First-principles data

According to PBEsol, Zn2HfSnO6 (P2_1/c, monoclinic) (+3% biaxial strain in the (010) plane) has a maximum distance from Sn to its first-shell neighbors of 2.182 Å and a strain along the (010) plane normal of -2.358 %.

At the PBE level, double perovskite Cs2AgInF6 (Fm-3m) (-3% uniaxial strain along [001]) shows a CBM effective mass of 0.44 m0.

At the PBE+D3(BJ) level, zinc-blende ZnSe (F-43m) (+2% biaxial strain in the (111) plane) shows a ΔE vs. the undeformed cell of 6.466 meV per atom and a mean in-plane stress (negative in compression) of 2.436 GPa.

At the PBE+U level, Gd4Ir9Si5 (R-3m, rhombohedral) shows a ΔEf of -0.93 eV per atom.

At the PBE+D3(BJ) level, SrAl4 (I4/mmm, tetragonal) shows a cell volume per atom of 21.6 Å³/atom.

Experiment gives unstrained Zr0.5Ti0.5O2 (orthorhombic, Pbcn) a density of 5.15 g/cm³ (theoretical density from unit cell). According to LDA, ordered Zr0.5Ti0.5O2 (Cmmm, orthorhombic) (+1.2% biaxial strain in the (001) plane) has a lattice constant a of 6.672 Å, a length of lattice vector b of 6.734 Å, a lattice parameter c of 3.065 Å, a D_calc of 4.899 g/cm³, an average nearest-neighbor distance of 1.982 Å and a min. Ti–1NN distance of 1.958 Å.

Experimentally, VC (Fm-3m) has a volume of 9.14 Å³/atom (diffraction). At the GFN1-xTB (tight binding) level, rock-salt VC (Fm-3m, cubic) shows a cell volume per atom of 8.8 Å³/atom.

At the PBEsol level, ordered In0.5Al0.5P (F-43m, cubic) shows a relative energy vs. R3m ordering of -0.057 meV per atom.

At the MS2 level, HfNbW2Mo2 (Imm2, orthorhombic) shows a density of electronic states g(E) within roughly 0.2 eV on either side of the Fermi level of 0.537 states/eV per atom.

According to MACE-MPA-0 (machine-learned potential), Ti2PdZn (P4/mmm, tetragonal) (+1% biaxial strain in the (001) plane) has a lowest ω_opt(Γ) (< 0 if imaginary) of 113.0 cm^-1.

According to PET-OMat-S (machine-learned potential), Sc3SnN (Pm-3m, cubic) has a K0 of 103 GPa.

At the LDA level, Ga2CS (P3m1) (+1% biaxial strain in the (0001) plane) shows a lowest ω_opt(Γ) (< 0 if imaginary) of 98.72 cm^-1.

According to r2SCAN, ordered PbS0.25Se0.75 (Pmm2, orthorhombic) has a cell volume per atom of 28.6 Å³/atom.

At the LAK level, ordered Sn0.5Ge0.5 (F-43m, cubic) shows a K0 of 47 GPa.

At the PBE+D3(BJ) level, MoAsBr (P-6m2, hexagonal) shows a cell volume per atom of 19.2 Å³/atom.

At the PBEsol level, MgZnSc4O8 (F-43m, cubic) (+1.2% uniaxial strain along [001]) shows a CBM effective mass of 0.55 m0.